Simulation summary

At the DFT-PBE level, Tm5Ag12In3 [R-3m] (no spin) shows a volume of 21 Å^3/atom.
According to DFT-r2SCAN, cubic Ag3TaS4 [P-43m, #215] has a volume of 28 Å^3/atom.
At the r2SCAN+U level, orthorhombic CoZrF6 [Amm2, #38] shows a volume of 16 Å^3/atom. As measured, CoZrF6 (R-3) has a volume of 15.07 Å³/atom (diffraction).
At the DFT-r2SCAN level, trigonal LiCrVF6 [P-31c, #163] shows a volume of 11 Å^3/atom.
According to DFT-r2SCAN, monoclinic Mg2AlSi2N5 [P2_1, #4] has a volume of 11 Å^3/atom.
At the r2SCAN+D4 level, monoclinic Cl2O4 [P2_1/m, #11] shows a volume of 17 Å^3/atom.
At the r2SCAN+rVV10 level, orthorhombic KCdHfF7 [Cmcm, #63] shows a volume of 15 Å^3/atom.
At the r2SCAN+D4 level, orthorhombic C2PN3Cl4 [Cmcm, #63] shows a volume of 19 Å^3/atom.
According to DFT-r2SCAN, tetragonal TiNbAl2 [P4/mmm, #123] has a volume of 16 Å^3/atom.
At the DFT-r2SCAN level, tetragonal SmRuSi [P4/nmm, #129] shows a volume of 20 Å^3/atom. In the lab, it shows a volume of 19.50 Å³/atom (diffraction).
According to r2SCAN+rVV10, orthorhombic K2SnAs2 [Ibam, #72] has a volume of 33 Å^3/atom.
At the DFT-PBE level, orthorhombic NiCo2O4 [Imma, #74] shows a volume of 10 Å^3/atom.
At the DFT-PBE level, hexagonal Pt2SBr2 [P6_222, #180] shows a volume of 28 Å^3/atom.
According to DFT-r2SCAN, orthorhombic YCoGa [Pnma, #62] has a volume of 18 Å^3/atom.
At the DFT-r2SCAN level, monoclinic NbVP2S6 [C2, #5] shows a volume of 21 Å^3/atom.
According to DFT-r2SCAN, Co2Cr3MoO8 [R-3m] has a volume of 11 Å^3/atom.